- Ti6Zn2AlIn3 (I4mm): r²SCAN V/N 17.2 Å³ per atom
- triclinic LaY3Ag4Te8 (P1): HSE06 V/N 30.8 Å³ per atom
- rhombohedral ordered ZnS0.8Te0.2 (R3m), at 1.5 GPa: PBEsol V/N 20.4 Å³ per atom
- trigonal TaSi2C3 (P3m1), -1% uniaxial strain along [0001]: N12 V/N 11.2 Å³ per atom
- orthorhombic Nb2Ni (Fmmm): HSEsol (remark: without LO-TO splitting) highest optical phonon frequency at Γ 238 cm-1
- orthorhombic WRuAg2 (Ama2): r2SCAN+D3(BJ)-ATM calculated Eg 0.00 eV
- cubic BaPt4Al (F-43m): r2SCAN+SOC V/N 19.2 Å³ per atom
- monoclinic InSbS3 (C2/m), +0.5% biaxial strain in the (100) plane: r2SCAN+D3(BJ) longest In bond length in the first coordination shell 2.627 angstrom, εzz (z normal to the (100) plane) -0.400 %
- trigonal ZrNiAuAl (P-3m1): PBEsol (remark: without LO-TO splitting) highest optical phonon frequency at Γ 326 cm-1
- cubic Mg6SnPbNF (F-43m): HSE06 V/N 17.6 Å³ per atom
- tetragonal Ba2LaNbO6 (I4/m), -1.6% uniaxial strain along [100]: PBEsol V/N 15.7 Å³ per atom; vs measured: unstrained Ba2LaNbO6 (C2/m): volume = 15.61 Å³/atom (300 K, diffraction)
- MgZn5Te6 (P-31m): OFR2 V/N 23.5 Å³ per atom